Computed values

Compound; Symmetry; Case; Method; Remark; Result; lab value
HfZr2Se6; P-31c; +2% biaxial strain in the (0001) plane, other dimensions held; r²SCAN+D3(BJ); -; calculated bandgap 0.77 eV; -
Ag3 Au1 O8 Zn2; P1̄, no. 2; -; r2SCAN; -; volume 11.7 Å^3/atom; -
As1 In3 N1 Sb1; Cm, no. 8; Cm order with 33% unlike pairs; HSE06; -; density of states N(E) averaged over approximately EF ± 0.4 eV 0.137 states/eV per atom; -
chalcopyrite-type CuPN₂; -; -; HSE06; -; "lattice constant a 4.483 Å; cell length c 7.622 Å; calculated density 5.313 g/cm^3; average nearest-neighbor distance ⟨dNN⟩ 1.757 Å; shortest Cu–X distance (X in the first shell) 2.117 Å; largest Cu–ligand distance in the first coordination shell 2.117 Å"; a = 4.503, c = 7.616 Å (powder X-ray diffraction)
Ge1 Mn1 Sc1; P6̄2m, no. 189; -; SevenNet-l3i5 (machine-learned potential); -; volume 16.4 Å^3/atom; -
Nb2Re7; P-3m1; on the lattice of V2Re7; r2SCAN; -; density of states N(E) averaged over approximately EF ± 0.2 eV 0.735 states/eV per atom; -
Al1 Mo1 V2; P4₂/mmc, no. 131; -; PBEsol; -; "R(589 nm) 56.02 %; index of refraction n for 193 nm light 1.197"; -
FePt4Zn; P4/mmm; -1.5% biaxial strain in the (001) plane; PBEsol; doubtful; "magnetocrystalline anisotropy energy (MAE, easy axis positive) 0.720 meV/atom; magnetocrystalline anisotropy energy density (positive for an easy axis) 8.268 MJ/m³; elastic strain energy 6.416 meV/atom"; -
Cu1 Ni2 Ti5; Imm2, no. 44; -; EAM (force field); -; volume 15.3 Å^3/atom; -
Au7 Cu2 In2; Immm, no. 71; +3% biaxial strain in the (001) plane; PBEsol; -; volume 17.7 Å^3/atom; -
Ca1 S2; C2/c, no. 15; -; TM; doubtful: it includes the strain energy of another functional's geometry; E_f -1.49 eV per atom; -
SbRhF6; R-3; -; TPSSh; -; calculated bandgap 2.72 eV; -
Nb2 Si2 Ta1; P4/mbm, no. 127; -; PBEsol; -; E_f -0.70 eV per atom; -
Ca2 Co1 O6 Zn1; C2/m, no. 12; on the lattice of Ca2IrZnO6; r2SCAN; -; "average nearest-neighbor distance ⟨dNN⟩ 1.996 Å; average distance from the Co site to its 6 nearest neighbors 1.876 Å"; -
Co1 Ni4; I4/m, no. 87; -; HSE06; -; magnetic moment 1.06 μB per atom; -
Au1 C2 Ge1 W4; P6̄m2, no. 187; -; PBEsol; without LO-TO splitting; maximum zone-center phonon frequency (no LO-TO splitting) 659 cm-1; -
Mg4 O7 Zn3; R3̄m, no. 166; at 2 GPa; PBEsol; -; volume 9.4 Å^3/atom; -
C4 Cr2 Mo1 Ta1; Pmm2, no. 25; Pmm2 order with 67% unlike pairs; r2SCAN; -; "density of states N(E) averaged over approximately EF ± 0.4 eV 0.425 states/eV per atom; energy difference ΔE with respect to the Pmm2 arrangement having 44% dissimilar-atom pairs -30.70 meV/atom"; -
P1 Se2 V2; R3̄m, no. 166; -; r²SCAN+D3(BJ); -; density of states N(E) averaged over approximately EF ± 0.2 eV 0.781 states/eV per atom; -
NaVO2; P2/c; -; r2SCAN; doubtful: it includes the strain energy of another functional's geometry; E_f -2.32 eV per atom; -
Ag3 Co1 Sr4; R3̄m, no. 166; -; r2SCAN; not the ground state; volume 29.2 Å^3/atom; -
AlGaP2Te4Se4; P1; +1% uniaxial strain along [100]; HISS; -; CBM effective mass 0.58 m0; -
Al1 Ga1 In2 Se4; P1, no. 1; +1.6% biaxial strain in the (010) plane; PBEsol; -; calculated bandgap 0.35 eV; -
Ge2 Hf1 O8 Si1; Pmmm, no. 47; -; LDA; -; orientationally averaged effective hole mass (harmonic average) 1.694 m0; -
Si5C; P2/m; -2.25% biaxial strain in the (001) plane, other dimensions held; GFN1-xTB (tight binding); -; calculated bandgap 0.00 eV; -
Ag7 Ge1; Fm3̄m, no. 225; -0.5% biaxial strain in the (001) plane; GFN1-xTB (tight binding); -; volume 18.6 Å^3/atom; -
chalcopyrite CdGeAs₂; -; -3.6% biaxial strain in the (100) plane; B3LYP; -; calculated bandgap 0.73 eV; unstrained CdGeAs2 (I-42d): band gap 0.53 eV (0 K)
Ag7 Cu1; C2/m, no. 12; -; PBEsol; -; E_f 0.04 eV per atom; -
Pt5 S1 Se8 Te1; P3m1, no. 156; +2% biaxial strain in the (0001) plane, other dimensions held; rev-vdW-DF2; -; calculated bandgap 0.00 eV; -
Cu1 Mn1 O2; P1̄, no. 2; -; PET-OMat-S (machine-learned potential); -; volume 12.1 Å^3/atom; Cu1 Mn1 O2 (C2/m): volume 11.38 Å³/atom (diffraction)
Ba2 Nb1 O6 Tl1; R3̄, no. 148; +1.6% uniaxial strain along [0001], other dimensions held; r2SCAN; doubtful; orientationally averaged effective hole mass (harmonic average) 0.747 m0; -
Cu2 Mg1 N4 W1; I4̄2m, no. 121; +3% uniaxial strain along [100]; v2-sregTM; -; calculated bandgap 0.00 eV; -